First-principles data

La2Pt2In (space group P4/mbm, tetragonal)
functional: r²SCAN+rVV10
volume: 24.4 Å³ per atom

La4Sc4PS10Cl(100) slab (space group P1, triclinic)
functional: DFT (r2SCAN)
surface energy: 0.76 J/m²

WSi2N4 (space group R3m), (11-20) surface
functional: r²SCAN+rVV10
surface energy: 3.69 J/m²

NaSr2BiTe(112) slab (space group P4/nmm, tetragonal)
functional: r²SCAN+rVV10
surface energy: 0.57 J/m²

ZnBe2S3 (space group Cmc21, orthorhombic)
functional: DFT (r2SCAN)
shear modulus: 55 GPa
Young's modulus: 137 GPa

BaZr2Ru3PtAl2 (space group P4/nmm, tetragonal)
functional: DFT (r2SCAN)
formation energy: -0.74 eV per atom

SrAl2O4 (strontium monoaluminate) (space group C2, monoclinic)
functional: hybrid DFT (HSE06)
computed least direct gap: 6.05 eV
lab value: SrAl2O4 (P21): optical gap 6.5 eV (onset of fundamental absorption in VUV spectra)

CsSc3Th2Se6 (space group R-3m, rhombohedral)
functional: DFT (r2SCAN)
volume: 25.1 Å³ per atom

AgVWO6(11-1) slab (space group P-1, triclinic)
functional: DFT (r2SCAN)
surface energy: 0.52 J/m²

BaCaSiO4 (space group Pnma, orthorhombic)
functional: r²SCAN+U, at the excited state's structure
depth of Ce³⁺'s 5d level below the conduction band: 1.61 eV

In3Sb2 (space group P-3m1)
functional: r²SCAN+rVV10
magnetic moment: 0.00 μB per atom

MoTeSe (space group C2/m)
functional: rev-vdW-DF2
density: 7.11 g/cm³
energy above competing phases: 20 meV/atom
states at Fermi level: 0.35 per eV per atom